compound, space group, theory, result, experiment
3R-MoSe2, R3m, vdW-DF-cx, effective mass of electrons 0.61 m₀, "MoSe2 (1H monolayer, P63/mmc): electron mass = 0.8 m_e (monolayer, temperature dependence of Shubnikov-de Haas oscillation amplitude)"
BiLiBa, "P6_3/mmc, #194", DFT (r2SCAN), incompressibility 29 GPa, -